First-principles data

We ran PBE on the (11-20) surface of ordered W0.5Mo0.5N in No. 194 (film thickness 7.2 Å) and found that its surface energy is 2.40 J/m2. We ran PBE on the Ge_Al defect (8-fold site) in MnNi3Al4 in No. 123 (doped with 25% germanium) and found that its density of states within about 0.4 eV of the Fermi level is 0.490 states/eV per atom, its spin polarisation near the Fermi level is -15.34 %, its net spin moment of the cell is 2.012 μB and its largest spin moment on one atom is 2.026 μB. We ran rigid-ion Morse (force field) on CaO (calcium oxide) and found that its volume is 13.6 Å³/atom. Measurements on CaO (Fm-3m) find a volume of 13.97 Å³/atom (293 K, diffraction). When the (10-10) surface of CuPt-type PtAg (film thickness 4.9 Å) is calculated with PBEsol (remark: doubtful), the density of states within about 0.2 eV of the Fermi level is 0.739 states/eV per atom. When the (1 0 0) surface of Pd2Au3Ag in No. 12 (film thickness 6.9 Å) is calculated with r2SCAN, the work function is 5.23 eV. We ran PBEsol on the Mo_Fe defect in LiFeP in No. 129 (on 1 of 8 sublattice sites) and found that its lattice constant a is 3.671 Å, its lattice constant c is 5.982 Å, its mean distance from the doped site to its 4 nearest neighbours is 2.357 Å and its change in volume per atom is 2.572 %. When the C_N defect (site 6 of 8) in ordered In0.125Ga0.75Al0.125N in No. 6 (doped with 6.25% carbon) is calculated with PBEsol, the lattice constant a is 5.250 Å, the lattice constant b is 3.215 Å, the lattice constant c is 11.21 Å, the mean distance from the doped site to its 4 nearest neighbours is 1.958 Å and the change in volume per atom is 0.895 %. We ran vdW-DF on a sheet of Sn3MgO4 in Amm2 (2 layers) (remark: doubtful) and found that its electron affinity is 2.53 eV. We ran PBE on the (0 0 1) surface of Pt3Au in No. 15 (film thickness 4.6 Å) (remark: doubtful: it includes the strain energy of another functional's geometry) and found that its surface energy is 1.18 J/m2. When N substituting for C in 2H-SiC in P63mc (1 in 24) is calculated with r2SCAN (remark: doubtful), the net spin moment of the cell is 0.397 μB and the largest spin moment on one atom is 0.004 μB. When Mn2AlB2 MAB phase in Cmmm is calculated with r2SCAN, the density of states within about 0.4 eV of the Fermi level is 0.400 states/eV per atom, the spin polarisation near the Fermi level is 43.07 % and the largest spin moment on one atom is 0.533 μB. Experiment gives it an ordered moment of 0.71 μB (for Mn, 1.6 K, neutron powder diffraction). We ran PBE on a neutral Si vacancy (site 6 of 6) in HfZrTi2Si8 in Amm2 (36-atom cell) and found that its density of states within about 0.4 eV of the Fermi level is 0.288 states/eV per atom. We ran PBEsol on the (11-20) surface of ordered Sn0.5Si0.5C in No. 156 (film thickness 5.0 Å) (remark: doubtful: the gap is so narrow that the bands may be crossed or inverted) and found that its theoretical band gap is 0.02 eV. We ran PBE on the (010) surface of YScInN3 in Imm2 (4.7 Å film) and found that its ionization energy is 3.84 eV. When the (11-20) surface of ordered AlP0.5As0.25Sb0.25 in No. 160 (film thickness 8.0 Å) is calculated with revPBE+D3(BJ) (remark: doubtful: it includes the strain energy of another functional's geometry), the surface energy is 0.97 J/m2. We ran LDA on the neutral V_Ag defect in AgInS2 (silver indium sulfide) in No. 43 ((110) biaxial strain ε = -1%, 32-atom cell, relative to the pure elements) (remark: doubtful: it includes the strain energy of another functional's geometry) and found that its defect formation energy is 1.10 eV. When a neutral Se vacancy (next to 3 W) in WMoSe4 in P-6m2 (24-atom cell) is calculated with HSE06@PBE, the theoretical widest gap near the Fermi level is 1.082 eV and the theoretical gap between filled and empty levels is 1.082 eV. In experiments on Mo0.5W0.5Se2 (monolayer, P63/mmc), the optical gap is 1.57 eV (monolayer, 300 K, photoluminescence). We ran PBEsol on a neutral H interstitial in BaCd2Sb2 in P-3m1 (30-atom cell) and found that its density of states within about 0.4 eV of the Fermi level is 0.127 states/eV per atom. When a sheet of ZnI2 in P42/nmc (2 layers) is calculated with SevenNet-0+D3(BJ) (machine-learned potential), the cleavage energy is 0.22 J/m2. When the (10-10) surface of wurtzite MgTe in P63mc (15.8 Å film) is calculated with PBEsol, the theoretical band gap is 2.40 eV. Measurements on bulk MgTe (β, wurtzite, P63mc) find a band gap of 3.49 eV (direct). When Ta substituting for W in WAl4 in I4/m (1 in 5) is calculated with PW91, the density of states within about 0.4 eV of the Fermi level is 0.465 states/eV per atom. We ran r2SCAN+rVV10 on a 2D form of MgSn5O6 in No. 25 (1 monolayer) (remark: doubtful) and found that its ionization energy is 5.76 eV. When LiAg3Cl4 in No. 12 is calculated with PET-MAD-S 1.6 (machine-learned potential), the volume is 20.4 Å³/atom. When a 2D form of HfZr2TaS8 is calculated with r2SCAN, the work function is 5.28 eV. When the Br_S defect (4-fold site) in Nb4MnC2S4 in No. 10 (doped with 12.5% bromine) is calculated with PBEsol, the lattice constant a is 5.721 Å, the lattice constant b is 3.291 Å, the lattice constant c is 8.897 Å, the mean distance from the doped site to its 4 nearest neighbours is 2.716 Å and the change in volume per atom is 6.856 %. When the (0 1 0) surface of ordered Rb0.5K0.5CuO2 in No. 38 (film thickness 11.7 Å) is calculated with PW91 (remark: doubtful: the gap is so narrow that the bands may be crossed or inverted), the theoretical smallest direct gap is 0.562 eV. We ran PET-MAD-S 1.6 (machine-learned potential) on TaVRu2 in No. 123 and found that its volume is 14.6 Å³/atom. When the (110) surface of Fe2RhCo in P4/mmm (8.2 Å film) is calculated with PBEsol, the net moment is 2.14 μB/atom. When the (11-20) surface of ordered In0.5Al0.5YN2 in No. 156 (film thickness 5.4 Å) is calculated with HSE06@PBE, the theoretical band gap is 1.91 eV. We ran PBEsol on Sn3Ge3P7N in No. 174 and found that its density of states within about 0.4 eV of the Fermi level is 0.098 states/eV per atom and its highest zone-centre vibration of the computed cell is 685.9 cm⁻¹. When a sheet of In2SeS in R3m (1 layer) is calculated with HSE06@PBE, the theoretical band gap is 2.50 eV. We ran PBE+D4 on the (001) surface of In2B in Pnnm (5.7 Å film) and found that its density of states within about 0.2 eV of the Fermi level is 0.355 states/eV per atom.